We ran PBEsol on NaInSe2 in I-42d and found that its theoretical min. direct gap is 1.399 eV. When cubic Ca$_4$Zr$_3$PbO$_{12}$ in Im$\bar{3}$m, #229 is calculated with GW (G₀W₀@HSE06), the theoretical min. direct gap is 4.882 eV. When monoclinic Mg$_2$VN$_3$ in C2/c, #15 (fixed Mg$_2$TaN$_3$ cell) is calculated with HSE06, the theoretical min. direct gap is 1.782 eV. When tetragonal vanadium(V) oxide arsenate in P4/nmm, #129 is calculated with r2SCAN+D3(BJ), the theoretical min. direct gap is 2.282 eV. We ran TM on Ba2CaSeO6 in Fm-3m and found that its theoretical min. direct gap is 2.592 eV. We ran HSE06 on AlN in Fm-3m (at 15 GPa) and found that its theoretical min. direct gap is 8.107 eV. In experiments on AlN (F-43m), the smallest direct gap is 5.93 eV (film, spectroscopic ellipsometry). When Rh2O3(II)-type gallium sesquioxide (under biaxial strain of +1% in the (100) plane) is calculated with DD-r2SCANH, the theoretical min. direct gap is 5.362 eV. As measured, unstrained Ga2O3 (β, C2/m) has a smallest direct gap of 4.9 eV (ARPES). We ran HSE06 on ZrGeO4 in I41/a (+4.5% biaxial strain in the (001) plane) and found that its theoretical min. direct gap is 5.158 eV. We ran HSE06 on Sr3Ti2SnO9 in P-3m1 (-3.6% uniaxial strain along [11-20]) and found that its theoretical min. direct gap is 4.308 eV. When LiCa4B3N6 in Im-3m is calculated with LDA, the theoretical min. direct gap is 3.156 eV. When orthorhombic phosphorus(III) fluoride in Ama2, #40 is calculated with rVV10, the theoretical min. direct gap is 5.674 eV. When rock-salt PbSe in Fm-3m (-0.5% biaxial strain in the (110) plane) is calculated with HSE06, the theoretical min. direct gap is 0.682 eV. In the lab, unstrained PbSe (rocksalt, Fm-3m) shows a smallest direct gap of 0.29 eV (300 K, direct). We ran TASK on MgCdSSe in P3m1 (-1.5% biaxial strain in the (0001) plane) and found that its theoretical min. direct gap is 3.047 eV. When 2H-tungsten(IV) selenide (+3.6% [11$\bar{2}$0]/[0001] shear strain) is calculated with HSE06+D3(BJ), the theoretical min. direct gap is 1.939 eV. Experimentally, unstrained WSe2 (P63/mmc) has a smallest direct gap of 1.62 eV (300 K, piezoreflectance). When MgO in Fm-3m (+3.6% biaxial strain in the (110) plane, other dimensions held) is calculated with DD-r2SCANH, the theoretical min. direct gap is 7.525 eV. When unstrained MgO (rocksalt, Fm-3m) is measured, the band gap is 7.5 eV (direct). When BaTe in Pm-3m (at 1.5 GPa) is calculated with r2SCANh, the theoretical min. direct gap is 1.898 eV.